First-principles data

At the r2SCAN+D4 level, gallium aluminum selenide (GaAl2Se3) [P6_3/mcm] shows a G of 17 GPa and a modulus of elasticity of 43 GPa. According to DFT (r2SCAN), titanium rhenium boride (TiRe2B4) [Immm] has a G of 197 GPa and a modulus of elasticity of 492 GPa. According to DFT (r2SCAN), tin sulfide (SnS) [P2_13] has a G of 9 GPa and a modulus of elasticity of 23 GPa. Experiment gives SnS (Pnma) a shear modulus of 23.1 GPa (at room temperature, from the speeds of sound, on a sintered polycrystal) and a Young's modulus of 39.6 GPa (ultrasonic pulse echo). At the DFT (r2SCAN) level, yttrium bismuth oxide (Y2BiO2) [I4/mmm] shows a G of 37 GPa. At the DFT (r2SCAN) level, potassium niobium oxide (KNbO2) [Cm] shows a G of 76 GPa and a modulus of elasticity of 188 GPa. At the DFT (r2SCAN) level, Ba2YF7 [C2/c] shows a G of 21 GPa and a modulus of elasticity of 59 GPa. At the r2SCAN+rVV10 level, barium mercury sulfide (BaHgS2) [Pa-3] shows a G of 12 GPa and a modulus of elasticity of 31 GPa. According to r2SCAN+D4, GeSe [Pca2_1] has a G of 11 GPa and a modulus of elasticity of 28 GPa. According to DFT (r2SCAN), GeSi7 [R-3m] has a G of 67 GPa and a modulus of elasticity of 163 GPa. According to DFT (r2SCAN), Nb20Co3Pt6Al intermetallic [Pm] has a G of 96 GPa and a modulus of elasticity of 250 GPa. According to DFT (PBEsol), RbHf3TiN5 [R3m] has a G of 108 GPa and a modulus of elasticity of 269 GPa. At the DFT (r2SCAN) level, Sr2SiO4 [Pnma] shows a G of 39 GPa and a modulus of elasticity of 102 GPa. According to r2SCAN+rVV10, LaNd6BiO12 [R-3] has a G of 47 GPa and a modulus of elasticity of 126 GPa. According to r2SCAN+rVV10, HgCa3Te3Se [Pm-3m] has a G of 24 GPa and a modulus of elasticity of 61 GPa. According to DFT (r2SCAN), Pb4InLaNaK [P4/mmm] has a G of 17 GPa and a modulus of elasticity of 44 GPa. At the r2SCAN+rVV10 level, Cu4Te3S [I-42m] shows a G of 10 GPa and a modulus of elasticity of 29 GPa. At the DFT (r2SCAN) level, BaSr3HfSnO7S [C2/m] shows a G of 63 GPa and a modulus of elasticity of 158 GPa. According to DFT (r2SCAN), Ti2CSe2 [P-3m1] has a G of 21 GPa and a modulus of elasticity of 55 GPa. At the DFT (r2SCAN) level, magnesium zinc oxide (Mg14ZnO15) [I4/m] shows a G of 130 GPa and a modulus of elasticity of 310 GPa. According to DFT (r2SCAN), Sr3B2O6 [R-3c] has a G of 20 GPa and a modulus of elasticity of 57 GPa. At the r2SCAN+U+rVV10 level, cesium tungsten oxide (Cs2W2O7) [P2_1/c] shows a G of 31 GPa and a modulus of elasticity of 80 GPa. At the DFT (r2SCAN) level, IrNi3As4Se4 [P1] shows a G of 66 GPa and a modulus of elasticity of 164 GPa. According to r2SCAN+rVV10, lanthanum niobium oxide (LaNbO4) [C2/c] has a G of 55 GPa and a modulus of elasticity of 144 GPa. According to DFT (r2SCAN), Al2Ti6Ge4C3 [C2/c] has a G of 88 GPa and a modulus of elasticity of 217 GPa. According to DFT (r2SCAN), Ta3HfIn3Ba5O18 [P1] has a G of 89 GPa and a modulus of elasticity of 226 GPa. At the DFT (r2SCAN) level, MgAu2I4 [P2/m] shows a G of 4 GPa and a modulus of elasticity of 11 GPa. At the DFT (r2SCAN) level, vanadium nitride (V3N2) [R-3c] shows a G of 137 GPa and a modulus of elasticity of 357 GPa. According to r2SCAN+rVV10, Ge2TeSe [C2/m] has a G of 20 GPa and a modulus of elasticity of 48 GPa. At the r2SCAN+U+rVV10 level, copper aluminum oxide (Cu7Al2O10) [P-1] shows a G of 39 GPa and a modulus of elasticity of 106 GPa. At the r2SCAN+rVV10 level, barium palladium telluride (Ba3Pd2Te) [Pmmn] shows a G of 16 GPa and a modulus of elasticity of 41 GPa. At the r2SCAN+U level, LiLa2FeO6 [R-3] shows a G of 65 GPa and a modulus of elasticity of 168 GPa. According to DFT (r2SCAN), bismuth oxide (Bi2O3) [C2] has a G of 22 GPa and a modulus of elasticity of 54 GPa. Measurements on Bi2O3 (β (tetragonal)) find a Young's modulus of 90 GPa (490 nm film on fused quartz, (021) oriented, nanoindentation).